Benchmark for C5H5NIBr (P-1)

Volume. Experiment gives 14.92 Å³/atom (295 K, diffraction). Calculations give 14.11 Å³/atom with r2SCAN+rVV10.